DFT results

We ran BLYP on half-Heusler HfCoSb and found that its theoretical bandgap is 1.08 eV.

When rhombohedral antimony(III) iodide is calculated with r2SCAN+rVV10, corrected for spin-orbit coupling, the theoretical smallest direct band-gap energy E_g,dir is 1.92 eV. Experiment gives it a band gap of 2.3 eV.

When orthorhombic perovskite NaOsO₃ is calculated with vdW-DF3-opt2, the unit-cell parameter a is 5.385 Å, the cell parameter along the b axis is 7.563 Å and the unit-cell parameter c is 5.316 Å. As measured, it has a = 5.338, b = 5.383, c = 7.582 Å (orthorhombic perovskite, single crystal, Pbnm setting, single-crystal XRD, on the paper's own axes).

We ran PBE0 on cubic strontium metagermanate (Pm3̄m, no. 221) and found that its theoretical smallest direct band-gap energy E_g,dir is 3.51 eV. In the lab, it shows a smallest direct gap of 3.5 eV (cubic perovskite).